Within DFT (r2SCAN), the Mg-Au-Cu compound Mg3AuCu2 (P-3m1) is found to have a resistivity times mean free path, ρλ (along c) of 9.157 10⁻¹⁶ Ω m².
the silver copper indium selenide AgCu2InSe4 (I-42m) was studied in DFT (r2SCAN), where its lowest optical phonon at the zone centre (negative if imaginary) equals 52.15 cm⁻¹.
Within MS1, ordered Sr0.5Ca0.5Sc2O4 (F-43m) is found to have a formation energy of -3.51 eV per atom.
Within DFT (r2SCAN), Pd9InSn2 (P-3m1) is found to have a theoretical band gap of 0.00 eV.
Within DFT (PBEsol), LaAgBi2 (P4/nmm) is found to have a density of states within about 0.2 eV of the Fermi level of 0.367 states/eV per atom, a shear modulus (Hill average) of 28.80 GPa, a Young's modulus (Hill average) of 75.03 GPa, an elastic constant C11 of 104.7 GPa, an elastic constant C12 of 46.18 GPa and an elastic constant C13 of 51.83 GPa.
Within DFT (PBEsol), Mg3ZnO4 (Pm-3m) (remark: without LO-TO splitting) is found to have a highest zone-center phonon frequency of 517 cm⁻¹.
the niobium aluminum nitride NbAlN2 (I41/amd) was studied in PET-OMat-S (machine-learned potential), where its formation energy equals -0.96 eV per atom.
Within DFT-LDA, the Nb-Fe-Ni-Sn compound Nb2FeNiSn2 (I-42d) (remark: doubtful: it includes the strain energy of another functional's geometry) is found to have a formation energy of -0.36 eV per atom.
Sc3GaN4 (Cmmm) was studied in DFT (r2SCAN), where its lattice constant a equals 6.233 Å, its lattice constant b equals 8.995 Å, its lattice constant c equals 3.142 Å, its density equals 4.912 g/cm³, its mean distance to the nearest neighbour equals 2.198 Å and its shortest distance from Ga to its first shell of neighbours equals 2.171 Å.
TiSi5C6 (P3m1) was studied in r2SCAN+D3(BJ), where its hole mass (harmonic mean over directions) equals 0.854 m_e.
CdZnHg2STe3 (Amm2) (-0.8% biaxial strain in the (001) plane) was studied in Stillinger-Weber (force field), where its energy relative to the unstrained cell equals 0.741 meV/atom and its mean in-plane stress, positive in tension equals -0.490 GPa.
Within PET-MAD-S 1.6 (machine-learned potential), ordered ZrIn0.5Al0.5 (P4/mmm) (-0.5% (100) biaxial strain) is found to have a lowest optical phonon at the zone centre (negative if imaginary) of 101.8 cm⁻¹.
Within DFT-LDA, the Ta-Mo compound Ta3Mo5 (P-4m2) is found to have a theoretical band gap of 0.00 eV.
the barium mercury fluoride BaHgF4 (P4/mmm) was studied in AK13, where its extinction coefficient at 193 nm equals 0.668, its long-wavelength refractive index (mean over directions) equals 1.615 and its birefringence (extraordinary less ordinary index) equals -0.024.
Within DFT (r2SCAN), SrAl4O7 (C2/c) (+2% uniaxial strain along [010]) is found to have a volume of 13.2 Å³ per atom. In the lab, unstrained SrAl4O7 (C2/c) shows a volume of 13.03 Å³/atom (diffraction).
zinc blende MgSe (+2.4% (001) biaxial strain) was studied in WC, where its theoretical smallest direct gap equals 2.456 eV. As measured, unstrained MgSe (zincblende, F-43m) has a band gap of 4.0 eV.
ordered SrSe0.5Te0.5 (P4/mmm) was studied in r2SCANh, where its theoretical smallest direct gap equals 2.842 eV.
Within hybrid DFT (HSE06), the lead cadmium tin selenide Pb2CdSnSe4 (R3m) (+1.6% uniaxial strain parallel to [0001]) is found to have a theoretical band gap of 0.71 eV.
Within DFT (PBEsol), LuTlSSe (P-6m2) (remark: without LO-TO splitting) is found to have a highest zone-center phonon frequency of 269 cm⁻¹.
Within PET-OMAD-S (machine-learned potential), ordered Hg0.75Zn0.25Se0.25S0.5Te0.25 (Cm) is found to have a volume of 26.6 Å³ per atom.
Within PET-MAD-S 1.6+D3(BJ) (machine-learned potential), Ga4AlAs5 (R3m) is found to have a bulk modulus of 67 GPa.
ordered Cd0.25Hg0.75Te (P-4m2) was studied in hybrid DFT (HSE06), where its theoretical band gap equals 0.27 eV.
Within PET-OMAD-S (machine-learned potential), TaAsO5 (P4/nmm) is found to have a volume of 12.9 Å³ per atom.
Within DFT (PBEsol), ordered BeCd0.5Hg0.5S2 (I-4) is found to have a hole mass (harmonic mean over directions) of 0.504 m_e, a shear modulus (Hill average) of 34.43 GPa, a Young's modulus (Hill average) of 89.90 GPa, an elastic constant C11 of 114.3 GPa and an elastic constant C12 of 64.75 GPa.